First-principles data

ordered Mg0.5Cd0.25Zn0.25O (space group P4/mmm), uniaxially strained by +1% along [110]; HSE06@PBE; calculated smallest direct gap: 3.502 eV
Hg2GeSe4 (space group I-4), +0.5% biaxial strain parallel to (100); HSE06@PBE; calculated smallest direct gap: 1.160 eV; vs measured: unstrained Hg2GeSe4 (low-temperature tetragonal, I-4): band gap = 1.17 eV
RbCuO (space group I4/mmm); PBE+D3(BJ); calculated smallest direct gap: 1.230 eV
MgZn2O3 (space group Imm2), at 10 GPa; PBE+D3; calculated smallest direct gap: 1.653 eV; vs measured: MgZn2O3 (alloy, P63mc): band gap = 3.99 eV (film, optical transmission)
ScYGaN3 (space group Cm), lattice fixed to that of ScInGaN3; GGA-PBE; calculated smallest direct gap: 2.365 eV
Ga5AlN6 (space group Cm); HSE06@PBE; calculated smallest direct gap: 3.283 eV
Al2BN3 (space group P3m1); GGA-PBE; calculated smallest direct gap: 4.540 eV
K3NaTe2O8 (space group P-3m1); HSE06@PBE; calculated smallest direct gap: 4.497 eV
tetragonal SrHfO3 (space group I4/mcm), +3% biaxial strain in the (001) plane; HSE06@PBE; calculated smallest direct gap: 5.736 eV; vs measured: SrHfO3 (Pnma): band gap = 6.1 eV (film, spectroscopic ellipsometry)
AlB3N4 (space group Pmm2), at 3 GPa; GFN1-xTB (tight binding); calculated smallest direct gap: 1.253 eV
LiInCl4, sheet; HSE; calculated smallest direct gap: 4.926 eV
B1 sodium fluoride; GW (G0W0 from LDA); calculated smallest direct gap: 10.77 eV; vs measured: band gap = 11.6 eV (NaCl structure)
InBiFe2O6 (space group R3); GGA-PBE (remark: doubtful); calculated smallest direct gap: 0.806 eV
α-cristobalite germanium(IV) oxide; LAK (remark: doubtful: the cell may not be fully relaxed); calculated smallest direct gap: 4.083 eV; vs measured: GeO2 (rutile, P42/mnm): band gap = 4.68 eV (10 K, optical absorption)
double perovskite K2AgSbCl6, at 1 GPa; GGA-PBE; calculated smallest direct gap: 2.315 eV
eitelite Na2MgC2O6, at 2.5 GPa; HSE06+D3(BJ)-ATM; calculated smallest direct gap: 6.640 eV
NaLaW2O8 (sodium lanthanum double tungstate) (space group I-4), uniaxially strained by +2% along [001]; r2SCAN+rVV10; calculated smallest direct gap: 4.527 eV; vs measured: unstrained NaLaW2O8 (I41/a): optical gap = 4.07 eV (powder, UV absorption spectroscopy)
zinc-blende BP (space group F-43m); PBE+SOC; calculated smallest direct gap: 3.349 eV; vs measured: BP (F-43m): smallest direct gap = 4.25 eV (film, photo- and electroreflectance)
MoSeTe (space group P-6m2); GW (G0W0 from PBE); calculated smallest direct gap: 0.933 eV
ZnTe (zinc telluride) (space group P6_3mc), uniaxially strained by +1.5% along [11-20]; GGA-PBEsol; calculated smallest direct gap: 1.218 eV; vs measured: unstrained ZnTe (F-43m): band gap = 2.28 eV (298 K)
GeS (germanium(II) sulfide) (space group P6_3mc); rev-vdW-DF2; calculated smallest direct gap: 1.380 eV; vs measured: GeS (Pnma): smallest direct gap = 1.59 eV (single crystal, 295 K, photoreflectance)
ZrS2 (zirconium disulphide), freestanding sheet; GGA-PBE; calculated smallest direct gap: 1.695 eV
alpha-NaOH (space group Cmcm); HSE; calculated smallest direct gap: 4.522 eV
hexagonal diamond (carbon); AM05; calculated smallest direct gap: 4.902 eV; vs measured: C (Fd-3m): smallest direct gap = 7.3 eV (ultraviolet reflectance with Kramers-Kronig analysis)
cubic lanthanum gallium oxide; SCAN; calculated smallest direct gap: 4.068 eV; vs measured: LaGaO3 (Pnma): band gap = 4.4 eV
ordered W0.75Mo0.25S0.5Se1.5 (space group P3m1); PBE+D3(BJ); calculated smallest direct gap: 0.667 eV
Hg2CdTe3 (space group C2), -1.2% biaxial strain parallel to (001); HSE06@PBE; calculated smallest direct gap: 1.236 eV
ordered Cd0.5Hg0.5Se (space group P-4m2), under biaxial strain of -4.5% in the (001) plane, other dimensions fixed; PBE0; calculated smallest direct gap: 1.056 eV
β-stannous selenide, uniaxially strained by +1.6% along [001]; GLLB-SC (remark: doubtful); calculated smallest direct gap: 0.909 eV; vs measured: unstrained SnSe (Pnma): smallest direct gap = 1.3 eV
GaAlO3 (space group R3c), -0.8% biaxial strain parallel to (0001); HSE06@PBE; calculated smallest direct gap: 5.500 eV; vs measured: GaAlO3 (alloy, R-3c): band gap = 6.45 eV (film, XPS energy-loss onset)
MoSSe, freestanding sheet; GGA-PBE; calculated smallest direct gap: 1.558 eV
HfZr3O8 (space group Pmm2), -1.2% uniaxial strain along [001]; HSE06@PBE; calculated smallest direct gap: 6.166 eV